1. Hf3Pt (space group No. 223): PBEsol volume 18.9 Å³ per atom
2. Ti3SiC (space group Pm-3m): SevenNet-l3i5 (machine-learned potential) volume 14.0 Å³ per atom
3. AuCuIn2Bi4 (space group No. 156), -1% biaxial strain parallel to (0001): PBEsol volume 26.6 Å³ per atom
4. YCr2AlO6 (space group No. 146), ordered R3 structure with 62% unlike-atom pairs: HSE06 (remark: not the ground state) volume 10.3 Å³ per atom
5. body-centered tetragonal NbO2 (space group No. 88): PBEsol volume 11.6 Å³ per atom [experimental value: volume 11.69 Å³/atom (diffraction)]
6. Ba2SiO4 (space group No. 11), -3.6% biaxial strain parallel to (100): HSE06 volume 17.4 Å³ per atom [experimental value: unstrained Ba2SiO4 (Pnma): volume 15.84 Å³/atom (diffraction)]
7. VFeIrNi (space group No. 47): r2SCAN (remark: doubtful) volume 12.5 Å³ per atom
8. ZrSnPt3Se10 (space group P3m1), -0.8% biaxial strain in the (0001) plane: HSE06+D3(BJ) volume 21.0 Å³ per atom
9. Al6NP4As (space group No. 156), P = 4 GPa: PBEsol volume 18.4 Å³ per atom
10. C10H4O2S4 (space group P-1): HSE06+D3 volume 13.4 Å³ per atom [experimental value: volume 12.97 Å³/atom (173 K, diffraction)]
11. PbGe3C2 (space group No. 156), -2.25% biaxial strain parallel to (11-20): CHGNet 0.3.0 (machine-learned potential) (remark: doubtful: it relaxed to a cell whose proportions differ from the given one's by over 8%) volume 18.2 Å³ per atom
12. MgIrLi2 (space group I4/mmm): optB86b-vdW volume 14.6 Å³ per atom
13. W5Mo4 (space group No. 139), uniaxial strain ε = +1.5% along [110]: PBEsol volume 15.7 Å³ per atom
14. ordered Ba0.5Sr0.5ZrO3 (space group No. 160), P = 20 GPa: MACE-MPA-0 (machine-learned potential) volume 13.6 Å³ per atom
15. ordered Cd0.5Zn0.5S0.25Te0.75 (space group No. 160): r2SCAN volume 29.4 Å³ per atom
16. UIr2 (space group Fd-3m): PBEsol volume 17.1 Å³ per atom [experimental value: volume 17.64 Å³/atom (diffraction)]